Computed values

When CeLaH4 (R-3m) is calculated with PET-OMat-S (machine-learned potential), the volume is 14.3 Å³/atom.
We ran PBE on YTiCoNi (Pmc21) and found that its volume is 16.8 Å³/atom.
We ran MACE-MPA-0 (machine-learned potential) on In3As2Sb (Imm2) (-3% [100] uniaxial strain) and found that its volume is 31.4 Å³/atom.
We ran PBEsol on Cs4LiAgV2O8 (Cm) (-1.5% [100] uniaxial strain) and found that its energy relative to the unstrained cell is 0.442 meV/atom and its uniaxial stress, positive in tension is -0.427 GPa.
When IrNi5Cu2Al8 (Cmmm) is calculated with PET-OMat-S (machine-learned potential), the volume is 12.6 Å³/atom.
We ran GFN1-xTB (tight binding) on SnGe (P63/mmc) and found that its volume is 21.4 Å³/atom.
When HfZn2Ge (P4/mmm) is calculated with PET-OMat-S (machine-learned potential), the formation energy is -0.31 eV/atom.
Measurements on LiAl (Fd-3m) find a formation enthalpy of -13 kcal/mol, or -0.282 eV/atom (298 K). We ran MACE-MPA-0 (machine-learned potential) on B32 lithium aluminide and found that its formation energy is -0.18 eV/atom.
We ran optB86b-vdW on zirconium(IV) bromide (P2/c) (biaxially strained by +3% in the (001) plane, cell otherwise fixed) (remark: doubtful) and found that its hole mass (harmonic mean over directions) is 1.777 m_e.
In experiments on CuGa2O4 (Fd-3m), the formation enthalpy is -1228 kJ/mol (298 K). We ran PBEsol on spinel copper(II) gallate (remark: doubtful: it includes the strain energy of another functional's geometry) and found that its formation energy is -1.51 eV/atom.
We ran PBEsol on cubic strontium ferrate(IV) (spin-restricted) (remark: doubtful: it includes the strain energy of another functional's geometry) and found that its energy relative to the ferromagnetic start is 928.7 meV per Fe atom.
When CsK2Cr2F9 (P-62c) is calculated with r²SCAN, the largest spin moment on one atom is 2.840 μB.
When HfTaO4 (P4/mmm) is calculated with MS2 (remark: doubtful: it includes the strain energy of another functional's geometry), the formation energy is -3.01 eV/atom.
We ran PET-OMat-S (machine-learned potential) on Ag2CoSb (Fm-3m) (remark: not the ground state) and found that its elastic constant C11 is 53.67 GPa, its elastic constant C12 is 91.11 GPa and its elastic constant C44 is 21.67 GPa.
We ran PET-OMat-S (machine-learned potential) on double perovskite Ba2CoWO6 (+1.5% (001) biaxial strain) and found that its energy relative to the unstrained cell is 2.262 meV/atom and its mean in-plane stress, positive in tension is 1.862 GPa.
When a two-dimensional (2D) nanosheet of HfSSe is calculated with GLLB-SC, the hole mass (harmonic mean over directions) is 0.256 m_e.
We ran MACE-MPA-0 (machine-learned potential) on Sr2ZrTiO6 (P4/mbm) and found that its highest zone-centre vibration of the computed cell is 794.7 cm⁻¹ and its energy relative to the I4/m order is -0.474 meV/atom.
When La3MnBr3 (Pm-3m) (FM) is calculated with PBEsol (remark: doubtful), the net magnetic moment is 0.19 μB/atom.
When CuSb2GaSe5 (P3m1) is calculated with PBE+D3(BJ), the lattice constant a is 3.897 Å, the lattice constant c is 15.31 Å, the density is 6.364 g/cm³ and the mean distance to the nearest neighbour is 2.696 Å.
When ScNbSi2 (Pmc21) (-0.5% (001) biaxial strain) is calculated with PBE, the lattice constant a is 3.711 Å, the lattice constant b is 5.157 Å, the lattice constant c is 6.815 Å, the density is 4.940 g/cm³, the mean distance to the nearest neighbour is 2.539 Å and the shortest distance from Si to its first shell of neighbours is 2.419 Å.
As measured, Sn (Fd-3m) has a volume of 34.19 Å³/atom (diffraction). We ran PBE on α-elemental tin and found that its volume is 36.8 Å³/atom.
When SnSiO4 (Pc) is calculated with PBEsol, the volume is 17.3 Å³/atom.
We ran GW (G₀W₀@PBE) on cristobalite-type boron orthophosphate and found that its calculated band gap is 10.32 eV.
When Nb4TaVC2N4 (Cm) (+1% uniaxial strain along [100]) is calculated with r2SCAN+rVV10, the density of states within about 0.4 eV of the Fermi level is 0.475 states/eV per atom.
Experiment gives unstrained Li2W2O7 (P-1) a band gap of 4.03 eV (powder, UV-Vis diffuse reflectance). We ran HSE06@PBE on Li2W2O7 (P-1) (+1% biaxial strain in the (001) plane) and found that its calculated band gap is 5.34 eV.
As measured, Y2CdS4 (spinel, Fd-3m) at ambient pressure has a = 11.216 Å and a density of 3.94 g/cm³ (calculated from X-ray cell). We ran LDA on Y2CdS4 (Fd-3m) (at 1.5 GPa) and found that its lattice constant a is 10.97 Å, its density is 4.212 g/cm³ and its mean distance to the nearest neighbour is 2.545 Å.
When AuCuNiSn (Pmn21) (+1% [001] uniaxial strain) is calculated with PET-OMat-S (machine-learned potential), the volume is 15.4 Å³/atom.
We ran LDA on MnGeO4 (Cmmm) (on the lattice of MnSnO4) and found that its net magnetic moment is 0.50 μB/atom.
We ran r²SCAN on YScGa4N6 (Cm) (-1.6% biaxial strain in the (100) plane) and found that its hole mass (harmonic mean over directions) is 2.221 m_e, its energy relative to the unstrained cell is 5.072 meV/atom and its mean in-plane stress, positive in tension is -3.903 GPa.
We ran MACE-MPA-0 (machine-learned potential) on ZrTiSi2 (Pmn21) (-2.4% (001) biaxial strain) and found that its volume is 15.7 Å³/atom.
When NbAl (Cmmm) is calculated with revTPSS, the density of states within about 0.2 eV of the Fermi level is 0.444 states/eV per atom.
We ran r²SCAN on Ga2PSb (P-4m2) and found that its energy relative to the R3m order is -12.64 meV/atom.